First-principles data

compound & space group & case & measured & theory & volume [Å³ per atom] \\
\hline
CsZnSb & #194 & - & - & SevenNet-0+D3(BJ) (machine-learned potential) & 35.3 \\
YPSe4 & #2 & at p = 0.5 GPa & - & MACE-MPA-0+D3(BJ) (machine-learned potential) & 25.1 \\
RuAuZn2 & P4/mmm & - & - & MACE-MPA-0 (machine-learned potential) & 14.7 \\
TaNbPd2 & #123 & - & - & DFT-r2SCAN & 16.1 \\
TaO2F & #74 & - & - & DFT-HSE06 & 15.1 \\
WTiZrSnS8 & P-1 & - & - & DFT-HSE06 & 22.2 \\
Sn2Si3 & #8 & - & - & DFT-HSE06 & 25.2 \\
B20 PtAl & P213 & - & - & SevenNet-0 (machine-learned potential) & 14.9 \\
SrNiAuCd & #160 & - & - & HSE12 & 23.7 \\
SiO2 & #122 & +1% [110] uniaxial strain & unstrained SiO2 (P3221): volume 12.56 Å³/atom (298 K, diffraction) & non-SCC DFTB (tight binding) & 14.2 \\
W2Ru3Al & P4/mmm & - & - & DFT-PBEsol & 14.1 \\
La2AlTe & #123 & - & - & PET-OMat-S (machine-learned potential) & 33.5 \\
LiCa2NTe & P4/mmm & - & - & WC & 20.0 \\
Ir2Cu2Rh & #12 & - & - & DFT-HSE06 & 13.3 \\
ZnO & #186 & - & - & DFT-r2SCAN & 11.8 \\
AcAgOSe & #129 & +0.5% equibiaxial strain in (110) & - & r²SCAN+D3(BJ) & 21.1 \\